{"compound": "Ca2Ta2O7", "space_group": "Fd-3m", "system": "+1% uniaxial strain along [110], other dimensions held", "method": "PBEsol", "average electron effective mass [m_e]": 0.70}
{"compound": "ordered Cd0.5Zn0.5Te", "space_group": "Pm", "method": "PET-MAD-S 1.6+D3(BJ) (machine-learned potential)", "volume per atom [Å^3/atom]": 31.1}
{"compound": "B19 TiAu", "space_group": "Pmma", "system": "+0.75% uniaxial strain along [010]", "method": "r2SCAN", "a [Å]": 4.599, "b-axis length [Å]": 3.006, "unit-cell parameter c [Å]": 4.906, "calculated density [g cm⁻³]": 11.99, "mean nearest-neighbour (NN) spacing [Å]": 2.833, "d_min(Au–first shell) [Å]": 2.833, "expt.": "TiAu (orthorhombic Pmma): a = 4.622, b = 2.914, c = 4.897 Å (5 K, neutron powder diffraction, on the paper's own axes)"}
{"compound": "alpha-PbO2", "space_group": "Pbcn", "system": "-2.4% uniaxial strain along [100], other dimensions held", "method": "r2SCAN", "energy relative to the unstrained structure [meV per atom]": 5.519, "tension-positive uniaxial stress [GPa]": -4.924}
{"compound": "C13H9NSe", "space_group": "P212121", "method": "MACE-MPA-0+D3(BJ) (machine-learned potential)", "remark": "doubtful: it relaxed to a cell whose proportions differ from the given one's by over 8%", "lowest optical-branch frequency at the BZ center (negative for an imaginary mode) [1/cm]": 20.93}
{"compound": "Ti6CrAl5", "space_group": "P2/m", "method": "MACE-MPA-0 (machine-learned potential)", "E_f [eV per atom]": -0.32}
{"compound": "Ba2UZnO6", "space_group": "Fm-3m", "system": "+4.5% biaxial strain in the (001) plane", "method": "EV93", "relative permittivity εr (electronic contribution, averaged over directions)": 4.570, "n∞ (orientational average)": 2.138}
{"compound": "Na2MnSnSe4", "space_group": "I-4", "system": "-1.2% uniaxial strain along [001]", "method": "r2SCAN", "magnetization M [μB per atom]": 0.00}
{"compound": "Fe5MnPt6", "space_group": "Immm", "method": "r2SCAN", "remark": "not the ground state", "density of states within about 0.4 eV of the Fermi energy [states/eV per atom]": 0.564, "degree of spin polarisation around EF [%]": -50.98, "maximum local spin moment [μ_B]": 4.020}
{"compound": "NbMoS4", "space_group": "R3m", "method": "rVV10", "density of states within about 0.2 eV of the Fermi energy [states/eV per atom]": 0.479}
{"compound": "PbSn2HgTe4", "space_group": "Imma", "system": "Imma order with 46% unlike pairs", "method": "PBEsol", "density of states within about 0.4 eV of the Fermi energy [states/eV per atom]": 0.360, "total energy with respect to the P2/m-ordered phase [meV per atom]": -0.150}
{"compound": "Na2HgMnCl6", "space_group": "R3", "system": "spins alternating (10-10) planes", "method": "HSE06", "calculated band-gap energy [eV]": 2.83}
{"compound": "Mg2NiLi", "space_group": "Fm-3m", "method": "HSE06", "density of states within about 0.2 eV of the Fermi energy [states/eV per atom]": 0.383, "average vF [10⁵ m/s]": 8.432, "Hill shear modulus [GPa]": 29.23, "Young's modulus (Voigt–Reuss–Hill average) [GPa]": 74.53, "C11 [GPa]": 80.46, "C12 [GPa]": 42.56}
{"compound": "TaMoNiAl", "space_group": "F-43m", "method": "TPSS", "volume per atom [Å^3/atom]": 14.7}
{"compound": "AsNS2Cl6", "space_group": "Immm", "system": "on the lattice of SbNS2Cl6", "method": "rev-vdW-DF2", "hole conductivity effective mass (directional harmonic mean) [m_e]": 1.424}
{"compound": "HgSnSe", "space_group": "P4/nmm", "method": "LDA", "remark": "doubtful: it includes the strain energy of another functional's geometry", "E_f [eV per atom]": -0.27}
{"compound": "C24H16S2", "space_group": "P21/c", "system": "at 1.5 GPa", "method": "r2SCAN+D3(BJ)", "hole conductivity effective mass (directional harmonic mean) [m_e]": 2.336}
{"compound": "NbV5C4", "space_group": "P4/m", "method": "HSE06", "calculated band-gap energy [eV]": 0.00}
{"compound": "V2CoIn", "space_group": "Immm", "method": "PET-OMat-S (machine-learned potential)", "K0 [GPa]": 150}
{"compound": "CrMn3P4", "space_group": "Pm", "method": "PBEsol+DMFT", "calculated band-gap energy [eV]": 0.00}
{"compound": "antifluorite Mg2C", "system": "+1% uniaxial strain along [111]", "method": "HSE06", "volume per atom [Å^3/atom]": 13.3}
{"compound": "V5PtC2", "space_group": "Immm", "method": "PET-MAD-S 1.6 (machine-learned potential)", "Hill shear modulus [GPa]": 101.2, "Young's modulus (Voigt–Reuss–Hill average) [GPa]": 265.4, "Poisson's ratio (Voigt–Reuss–Hill average)": 0.311, "polycrystalline longitudinal sound velocity [km s⁻¹]": 6.552, "polycrystalline transverse sound velocity [km s⁻¹]": 3.431, "θD^el [K]": 507.1}
{"compound": "Pu2O2S", "space_group": "P-3m1", "system": "+1.6% uniaxial strain along [0001]", "method": "PBEsol", "mean transverse strain ε_trans [%]": -0.426}
{"compound": "CBrN", "space_group": "R3m", "method": "HISS+SOC", "calculated band-gap energy [eV]": 7.36}
{"compound": "CaFeAs2O6", "space_group": "R3", "method": "OFR2", "magnetization M [μB per atom]": 0.40}
{"compound": "Au2Ga2S3Se", "space_group": "R3m", "method": "rev-vdW-DF2", "volume per atom [Å^3/atom]": 24.1}
{"compound": "VIrCoNi", "space_group": "Pmmm", "method": "PBEsol", "calculated band-gap energy [eV]": 0.00}
{"compound": "Fe3Ni5", "space_group": "R-3m", "system": "at 7.5 GPa", "method": "PBEsol", "density of states within about 0.2 eV of the Fermi energy [states/eV per atom]": 0.908, "degree of spin polarisation around EF [%]": -39.13, "maximum local spin moment [μ_B]": 2.369}
{"compound": "V3C", "space_group": "Cmcm", "method": "r2SCAN", "remark": "doubtful: two programs disagree under PBEsol", "optical reflectance for 589 nm light [%]": 55.23, "RI at 589 nm": 4.043, "extinction coefficient k at 589 nm": 3.270, "extinction coefficient k at 193 nm": 2.551}
{"compound": "ScCo2TaO6", "space_group": "R3", "method": "r2SCAN", "remark": "doubtful: the cells may be in different spin or electronic states, so their differences needn't come from the stated change", "magnetization M [μB per atom]": 0.20}
{"compound": "Sn2WMoSe8", "space_group": "P3m1", "system": "on the lattice of Sn2WMoS8", "method": "r2SCAN+rVV10", "remark": "doubtful: two programs disagree under rev-vdW-DF2", "mean nearest-neighbour (NN) spacing [Å]": 2.592, "average of the 3 shortest interatomic distances from the Se site [Å]": 2.594}
{"compound": "Sr2CoWO6", "space_group": "Fm-3m", "system": "+1.6% biaxial strain in the (001) plane", "method": "HSE06", "magnetization M [μB per atom]": 0.30}